[PBEsol] InHgAsS3 (No. 9), +1.5% (001) biaxial strain (remark: doubtful): mean electron mass = 0.46 m_e
[PBE] SnGe3 (No. 156), strained +4.5% in shear between [1-100] and [0001]: density of states within about 0.2 eV of the Fermi level = 0.089 states/eV per atom, energy relative to the unstrained cell = 4.790 meV/atom, shear stress = 1.265 GPa
[PBEsol] W2MoSi6 (No. 21), ε_biax = +2.4% in the (100) plane, all other strains zero: energy relative to the unstrained cell = 26.11 meV/atom, mean in-plane stress, positive in tension = 12.35 GPa
[PBE+D3(BJ)] Sb2STe2 (No. 156): calculated band gap = 0.00 eV
[r²SCAN] TiNbCo4Al2 (No. 25) (remark: doubtful: it includes the strain energy of another functional's geometry): energy of formation = -0.16 eV/atom
[PBE] LuCu2InO4 (No. 164) (remark: doubtful): mean distance from the Lu site to its 6 nearest neighbours = 2.237 Å
[PBEsol] CuGaPCl (I212121), -1.5% biaxial strain in the (001) plane: calculated smallest direct gap = 0.814 eV
[PBE] Heusler TiRu2Al: bulk modulus = 210 GPa
[PBEsol] WMo3N4 (Fmm2), +0.8% uniaxial strain along [010]: density of states within about 0.2 eV of the Fermi level = 0.554 states/eV per atom, energy relative to the unstrained cell = 1.052 meV/atom, uniaxial stress, positive in tension = 4.234 GPa
[PBE] HfSnGe2O8 (No. 8), at the lattice parameters of HfTiGe2O8: mean distance to the nearest neighbour = 1.907 Å, mean distance from the Sn site to its 6 nearest neighbours = 2.052 Å
[MACE-MPA-0 (machine-learned potential)] AgAl5 (No. 12): volume = 16.6 Å³/atom
[LDA] CdZn5O6 (Cm): volume = 12.1 Å³/atom
[PBE+D3(BJ)] vanadium diiodide (No. 164): net moment = 1.00 μB/atom
[AM05] TaZrSe4 (No. 10), at the lattice parameters of TaPtSe4: density of states within about 0.2 eV of the Fermi level = 0.400 states/eV per atom
[r²SCAN] InB2N3 (Cmc21), +1.5% biaxial strain in the (100) plane, other dimensions held: calculated band gap = 0.98 eV
[PBEsol] ScCu2InO4 (No. 12), uniaxial strain ε = +0.75% along [001]: mean electron mass = 0.51 m_e
[PBEsol] beta-nickel monoaluminide: volume = 11.7 Å³/atom; vs lab value: volume = 11.96 Å³/atom (diffraction)
[HSE06] PbHg2ZnTe4 (No. 25), +0.5% (001) biaxial strain: calculated band gap = 0.68 eV
[PBEsol] Ba2TiSnO6 (No. 123), at the lattice parameters of Sr2TiSnO6: calculated band gap = 1.95 eV
[PBE0@PBE] chalcopyrite beryllium silicon nitride (No. 122), uniaxial strain ε = -1.2% along [001]: calculated band gap = 5.36 eV
[PBE+D3(BJ)] VSnS3Se (P3m1), -1.2% uniaxial strain along [1-100]: mean transverse strain = 0.377 %
[PET-MAD-S 1.6+D3(BJ) (machine-learned potential)] MoSTe (No. 160): volume = 20.7 Å³/atom
[PBE] rock-salt titanium nitride (No. 225), uniaxial strain ε = +1% along [111]: density of states within about 0.2 eV of the Fermi level = 0.429 states/eV per atom, mean Fermi velocity = 6.937 10⁵ m/s, energy relative to the unstrained cell = 1.131 meV/atom, uniaxial stress, positive in tension = 3.951 GPa
[PBEsol] PtCo3Ge2Si2 (No. 6), uniaxial strain ε = -1% along [001]: volume = 12.9 Å³/atom
[LDA] Li2MgPb (No. 225), at the lattice parameters of Li2CdPb: bulk modulus = 40 GPa
[PET-OMat-S (machine-learned potential)] rosiaite-type lead metaantimonate, +2.4% (10-10) biaxial strain: energy relative to the unstrained cell = 8.023 meV/atom, mean in-plane stress, positive in tension = 3.442 GPa
[PBEsol] B2 TiCu (Pm-3m), started as CsCl type (remark: doubtful: it includes the strain energy of another functional's geometry): energy of formation = -0.03 eV/atom; vs lab value: TiCu (P4/nmm): formation enthalpy = -22.2 kJ/mol (powder, calorimetry)
[LAK] LaLuTaNbO8 (No. 3), +1% (010) biaxial strain: mean electron mass = 2.86 m_e
[r²SCAN] Li3Al2 (No. 166), +1.2% (11-20) biaxial strain: lattice constant a = 4.478 Å, lattice constant c = 14.29 Å, density = 1.511 g/cm³, mean distance to the nearest neighbour = 2.729 Å, shortest distance from Al to its first shell of neighbours = 2.702 Å, longest distance from Al to its first shell of neighbours = 3.253 Å; vs lab value: unstrained Li3Al2 (R-3m): a = 4.482, c = 14.18 Å (powder X-ray diffraction)
[r²SCAN] zinc-blende SiGe: volume = 21.3 Å³/atom
[PBE] TaSi2 (I4/mmm): volume = 14.8 Å³/atom; vs lab value: TaSi2 (P6422): volume = 14.47 Å³/atom (diffraction)
[rSCAN] α-LiFeO2-type lithium indium oxide, at 20 GPa: mean electron mass = 0.36 m_e